DFT results

Compound, Space group, Theory, Result, lab value
MgTe2 (magnesium ditelluride), "R-3m, #166", r²SCAN, cell volume per atom 32.9 Å3/atom, MgTe2 (Pa-3): volume 28.89 Å³/atom (diffraction)
MgSbTe2Br, "C2/m, #12", r²SCAN, "mass density 4.966 g cm⁻³; ⟨d_NN⟩ 2.817 Å; a-axis lattice constant 14.34 Å; b lattice parameter 4.154 Å; cell parameter along the c axis 10.82 Å; ∠(a, c) of the conventional cell 93.52 degrees", -